Task: estimate the revTPSS result for ordered GaP0.2As0.8 (R3m).
Answer: calculated minimum direct band gap 0.856 eV
When GaP0.2As0.8 (alloy, F-43m) is measured, the band gap is 1.62 eV (300 K).

Task: estimate the PBEsol result for a (11-20) slab of YLuO3 (P63/mmc) (5.5-Å-thick slab).
Answer: surface energy σ 1.40 J m⁻²

Q: What does PET-OMAD-S (machine-learned potential) give for ordered In0.5Ga0.5Sb (P3m1)?
A: The volume per atom is 31.5 Å^3/atom.

Task: estimate the PBE+D3(BJ) result for a neutral vacant Sb site (VSb) (next to 3 Al and 1 Ga) in GaAl5As4Sb2 (P1) (24 atoms/cell).
Answer: calculated energy gap between occupied and unoccupied states 0.000 eV